Computed values

PET-OMat-S (machine-learned potential) run on SnAuPd₂Ag₂ in P1, triclinic finished: average volume per atom = 17.5 Å^3/atom
DFT (r2SCAN) run on FeB-type HfSi finished: average volume per atom = 16.9 Å^3/atom; vs experiment: volume = 16.97 Å³/atom (diffraction)
DFT-PBEsol run on PdV₅ in Cmmm, orthorhombic, at 1.5 GPa finished: average volume per atom = 13.1 Å^3/atom
PET-OMat-S (machine-learned potential) run on ZrHfTl₂S₄Cl₂ in Pm, monoclinic finished: average volume per atom = 27.5 Å^3/atom
SevenNet-l3i5 (machine-learned potential) run on PdCaN in P4₂/mmc, tetragonal finished: average volume per atom = 16.6 Å^3/atom
DFT (r2SCAN) run on LuSeF in P4/nmm, tetragonal finished: average volume per atom = 16.9 Å^3/atom
DFT (LDA) run on TiGeO₄ in I4̄m2, tetragonal finished: average volume per atom = 10.9 Å^3/atom
DFT-PBEsol run on Ga₅In₂P₇ in I4̄m2, tetragonal finished: average volume per atom = 21.5 Å^3/atom
rVV10 run on N₂O in Pnma, orthorhombic, at 1 GPa finished: average volume per atom = 13.6 Å^3/atom
PET-OMAD-S (machine-learned potential) run on AlCuMg in Imma, orthorhombic, at 5 GPa finished: average volume per atom = 14.6 Å^3/atom
DFT-PBEsol run on half-Heusler YNiBi in F-43m, at 4 GPa finished: average volume per atom = 20.9 Å^3/atom
DFT-PBEsol run on NbTaMg₄N₆ in Cm, monoclinic, +0.8% biaxial strain in the (100) plane finished: average volume per atom = 13.2 Å^3/atom
MACE-MPA-0 (machine-learned potential) run on GaPtMgCaO₆ in R3, rhombohedral finished: average volume per atom = 11.4 Å^3/atom
PET-OMat-S (machine-learned potential) run on MnFe3Al6 in Amm2 finished: average volume per atom = 12.6 Å^3/atom
r2SCAN+D3(BJ)-ATM run on CBiO₃ in R3̄m, rhombohedral finished: average volume per atom = 13.5 Å^3/atom
DFT (r2SCAN) run on Ir₂Ru₄NbTa in I4/mmm, tetragonal finished: average volume per atom = 14.6 Å^3/atom
hybrid DFT (HSE06) run on Ni₂B in I4/mcm, tetragonal, at 4.5 GPa finished: average volume per atom = 8.4 Å^3/atom; vs experiment: Ni2B (I4/mcm) at ambient pressure: volume = 8.82 Å³/atom (diffraction)
DFT-PBEsol run on V₅Ti in P2/m, monoclinic finished: average volume per atom = 13.5 Å^3/atom
DFT (r2SCAN) run on NiO in R3̄m, rhombohedral, -2% uniaxial strain along [1-100] finished: average volume per atom = 9.0 Å^3/atom; vs experiment: unstrained NiO (Fm-3m): volume = 9.08 Å³/atom (diffraction)
DFT (r2SCAN) run on PtNb₄ in Fmmm, orthorhombic finished: average volume per atom = 17.4 Å^3/atom
DFT-PBEsol run on SnAgY in F4̄3m, cubic finished: average volume per atom = 24.4 Å^3/atom
hybrid DFT (HSE06) run on MnCo in Pmma, at 2 GPa finished: average volume per atom = 9.8 Å^3/atom
EAM (force field) run on CoPtNi₂ in P4/mmm, tetragonal finished: average volume per atom = 11.6 Å^3/atom
DFT (LDA) run on CdCu₂GeS₂Se₂ in Fmm2, orthorhombic, -2.4% biaxial strain in the (001) plane finished: average volume per atom = 20.1 Å^3/atom
DFT (r2SCAN) run on Sn5Ge2Si3 in Imm2, -1.6% biaxial strain in the (100) plane finished: average volume per atom = 27.2 Å^3/atom
DFT-PBEsol run on Au₅Cr in Cmmm, orthorhombic finished: average volume per atom = 16.6 Å^3/atom
DFT (LDA) run on Ga₃AsSe₃Te₃ in R3m, rhombohedral finished: average volume per atom = 23.5 Å^3/atom
PET-OMat-S (machine-learned potential) run on HgCd₃S₂Se₂ in P3m1, trigonal finished: average volume per atom = 28.2 Å^3/atom
hybrid DFT (HSE06) run on CaPtTe in I41md finished: average volume per atom = 25.0 Å^3/atom
PET-MAD-S 1.6 (machine-learned potential) run on ZnPb₄S₃Se₂ in I4mm, tetragonal finished: average volume per atom = 26.4 Å^3/atom
optB88-vdW run on ordered AlP₀.₆As₀.₄ in Imm2, orthorhombic finished: average volume per atom = 21.8 Å^3/atom
DFT-PBEsol run on Ni₂PtPdGeSi in P4mm, tetragonal finished: average volume per atom = 12.9 Å^3/atom